tetragonal AgScY2 in P4/mmm, (110)-oriented surface, 4.9 Å film by r2SCAN meta-GGA -> workfunction 2.79 eV
In4Ga2As5Sb in P1, neutral Ga vacancy (site 2 of 2), 24-atom cell, from the pure elements by r2SCAN meta-GGA (remark: doubtful) -> formation energy E_f 2.54 eV
hexagonal GaPdU in P-62m, (10-10)-oriented surface, 11.7 Å film by DFT (PBEsol) -> workfunction 3.33 eV
trigonal AgCoRu2 in P3m1, (11-20)-oriented surface, 8.1 Å film by AM05 (remark: doubtful: it includes the strain energy of another functional's geometry) -> surface energy γ 2.65 J m-2
monoclinic AlIn3As3Sb in Pm, neutral aluminum antisite on the indium site (Al_In) (next to 4 As), 32-atom cell, from the pure elements by r2SCAN meta-GGA -> formation energy E_f -0.31 eV
cotunnite-type SnCl2 in Pnma, bismuth-on-tin substitution (Bi_Sn), 12.5% Bi by r2SCAN+rVV10 -> a-axis lattice constant 7.887 angstrom, unit cell dimension b 4.441 angstrom, lattice parameter c 9.236 angstrom, mean dopant–neighbour distance over the 7 closest atoms 3.142 angstrom, volume change per atom 3.454 %
tetragonal Zn4CdS4Se in I-4m2 by DFT (PBEsol) -> Θ_D (elastic) 302.5 K
tetragonal Mn2Sc2CSi2 in I4/mmm by r2SCAN meta-GGA -> net magnetic moment μ 1.06 Bohr magnetons per atom
triclinic K2MgH4Cr2O10 in P-1, bromine-on-oxygen substitution (Br_O) (site 3 of 5), 1 in 20 by PBEsol+SOC -> total magnetic moment per cell 1.002 Bohr magnetons, largest on-site spin moment 0.814 Bohr magnetons, maximum absolute local orbital moment 0.025 Bohr magnetons
Cu2HgSnSSe3 in Cm, Ga substituting for Sn, 1 in 4 by r2SCAN meta-GGA -> substitutional energy -0.63 eV
monoclinic Na6AsPS8 in Pm by HSE06 hybrid DFT -> mean As–neighbor distance (4 nearest neighbors) 2.162 angstrom, mean P–neighbor distance (4 nearest neighbors) 2.040 angstrom
orthorhombic AuRbCsP in Ama2, neutral native cesium interstitial (Cs_i), 32-atom cell by HSE06 hybrid DFT -> calculated largest energy gap near the Fermi level 1.525 eV, calculated electronic gap between occupied and empty levels 0.000 eV
monoclinic GaY2Te in C2/c, aluminum-on-gallium substitution (Al_Ga), 1 in 10 by HSE06 hybrid DFT -> D(E) averaged from about 0.4 eV below to about 0.4 eV above E_F 0.463 states/eV per atom
CaRh2Al2 in P4/nmm by r2SCAN meta-GGA -> D(E) averaged from about 0.2 eV below to about 0.2 eV above E_F 0.346 states/eV per atom
CrGe2F6 in P-1, sheet, 1 layer by HSE06+SOC -> EA 1.46 eV
tetragonal AlIn4P4As in I-4m2, zinc-on-aluminum substitution (Zn_Al), 1 in 5 by r2SCAN meta-GGA -> a-axis lattice constant 4.135 angstrom, lattice parameter c 29.34 angstrom, mean dopant–neighbour distance over the 4 closest atoms 2.427 angstrom, volume change per atom -0.066 %
AlIr4, (100) surface slab, about 9 Å thick ({310} on the underlying cubic axes), with Pt for the outermost Ir by HSE06 hybrid DFT -> workfunction 5.02 eV
tetragonal Ga4InAs2Sb3 in I-4m2, tin-on-antimony substitution (Sn_Sb) (next to 4 Ga), 1 in 15 by PET-OMat-S (machine-learned potential) -> substitutional energy 0.56 eV
rhombohedral Au4Ca3 in R-3 by GAM -> D(E) averaged from about 0.4 eV below to about 0.4 eV above E_F 0.427 states/eV per atom
β-Co by MS-B86bl -> D(E) averaged from about 0.4 eV below to about 0.4 eV above E_F 0.715 states/eV per atom, spin polarisation in the vicinity of the Fermi level -56.27 %, largest on-site spin moment 1.765 Bohr magnetons; vs experiment: Co (cubic close-packed (fcc), nanocrystalline, Fm-3m): ordered moment = 1.8 μB (film, 21.6 nm, for Co, 300 K, SQUID magnetometry)
monoclinic Bi2FeF8 in C2/m by revPBE0 -> largest on-site spin moment 3.744 Bohr magnetons
hexagonal Al3Ni2Ce in P6/mmm, neutral cerium vacancy defect (v_Ce), 36-atom cell, from the pure elements by HSE06 hybrid DFT (remark: doubtful: it includes the strain energy of another functional's geometry) -> formation energy E_f 5.36 eV
orthorhombic Sn2AuAgSc2S8 in Imm2 by DFT-LDA (remark: doubtful: it includes the strain energy of another functional's geometry) -> formation energy referenced to the Imma phases of ScAgSnS4 and ScAuSnS4 -0.529 meV atom⁻¹
Heusler SnNi2Hf by HSE12 -> D(E) averaged from about 0.4 eV below to about 0.4 eV above E_F 0.271 states/eV per atom